Computed values

[r²SCAN] Ti₂ZrHfO₈ (Cm, No. 8), sheared by +2.25% between the [010] and [100] axes: mean distance to the nearest neighbour = 1.910 Å, shortest distance from Hf to its first shell of neighbours = 1.939 Å, longest distance from Hf to its first shell of neighbours = 2.242 Å
[WC] Ta5HfC6 (P-3m1): density of states within about 0.4 eV of the Fermi level = 0.300 states/eV per atom
[AM05] CuAu-I ordered GaInAs₂: volume = 25.5 Å³ per atom
[HSE06@PBE] orthorhombic CaCl₂ (Pnnm, No. 58): computed smallest direct gap = 6.905 eV; vs lab value: band gap = 10.5 eV (single crystal, XPS and quantum yield)
[PET-OMat-S (machine-learned potential)] CoMnTe₂S₂ (Pm, No. 6): formation energy = -0.29 eV per atom
[PBE+D3(BJ)] MoW₃S₄Se₄ (Cm, No. 8), (100)-plane biaxial strain: -1.6%: volume = 18.2 Å³ per atom
[MACE-MPA-0 (machine-learned potential)] Zn₂SSe (P4̄m2, No. 115): volume = 21.9 Å³ per atom
[GGA-PBE] AgCo (P6̄m2, No. 187): formation energy = 0.44 eV per atom
[PET-OMAD-S (machine-learned potential)] fcc Ag: shear modulus (Hill average) = 40.62 GPa, Young's modulus (Hill average) = 108.8 GPa, elastic constant C11 = 148.2 GPa, elastic constant C12 = 94.59 GPa, elastic constant C44 = 53.70 GPa, Poisson's ratio (Hill average) = 0.339; vs lab value: shear modulus = 29.5 GPa, Young's modulus = 83 GPa (fcc), C11 = 124 GPa (fcc, 298 K), C12 = 93.67 GPa (fcc, single crystal, 300 K), C44 = 46.12 GPa (fcc, single crystal, 300 K), Poisson's ratio = 0.37 (polycrystal, 295 K)
[PET-OMat-S (machine-learned potential)] ScAl3N4 (Pm-3m): volume = 9.4 Å³ per atom
[PBEsol+U] pyrochlore Mn₂Y₂O₇, ferromagnetic: magnetic moment = 0.55 μB per atom; vs lab value: Mn2Y2O7 (Fd-3m): saturation moment per atom = 0.4818 μB (powder, 5 K, magnetization versus field)
[optB88-vdW] PtSeTe (P3̄m1, No. 164), P3̄m1 configuration, 50% heteroatomic pairs: density of states within about 0.4 eV of the Fermi level = 0.380 states/eV per atom
[GGA-PBEsol] Nd2CoO4 (Fmmm) (remark: not the ground state): formation energy = -2.58 eV per atom
[PET-OMat-S (machine-learned potential)] Ni₂Fe₂Mn (P4/mmm, No. 123), under uniaxial strain of -0.75% in the [001] direction: volume = 11.2 Å³ per atom
[TPSS] VAlO₂Se₂ (Cmmm, No. 65): magnetic moment = 0.23 μB per atom
[GGA-PBE] Fe2CoAs3 (Pm): formation energy = -0.25 eV per atom
[r²SCAN] LiTaO3 (R-3c): computed smallest direct gap = 3.850 eV; vs lab value: LiTaO3 (R3c): smallest direct gap = 4.9 eV (298 K)
[mBJ] ZnCdS₂ (R3m, No. 160), (0001)-plane biaxial strain: -1%: computed smallest direct gap = 2.803 eV
[r²SCAN] Ru₂SrBaO₆ (P4/mmm, No. 123): density = 6.886 g/cm³, mean distance to the nearest neighbour = 2.145 Å, lattice constant a = 3.981 Å, lattice constant c = 7.960 Å, mean distance from the Ru site to its 6 nearest neighbours = 1.991 Å
[GGA-PBEsol] Nb₂MgO₆ (Pbcn, No. 60): hole mass (harmonic mean over directions) = 2.146 m_e
[SevenNet-l3i5 (machine-learned potential)] IrRu₂NbO₈ (Cmm2, No. 35), under uniaxial strain of +2% in the [001] direction: volume = 11.2 Å³ per atom
[GGA-PBEsol] hcp Y: density of states within about 0.2 eV of the Fermi level = 1.943 states/eV per atom, mean Fermi velocity = 2.592 10⁵ m/s, Drude plasma energy (mean over directions) = 4.160 eV, Drude plasma energy (in the basal plane) = 3.510 eV, Drude plasma energy (along c) = 5.224 eV, resistivity times mean free path, ρλ (mean over directions) = 9.819 10⁻¹⁶ Ω m²
[GGA-PBEsol] ZnSnSe₂ (P3m1, No. 156): density = 4.966 g/cm³, mean distance to the nearest neighbour = 2.539 Å, lattice constant a = 3.972 Å, lattice constant c = 8.371 Å, mean distance from the Sn site to its 4 nearest neighbours = 2.957 Å
[PET-MAD-S 1.6 (machine-learned potential)] Sn₇Ge₃Si₆ (Pm, No. 6), (010)-plane biaxial strain: -1.5%: volume = 26.4 Å³ per atom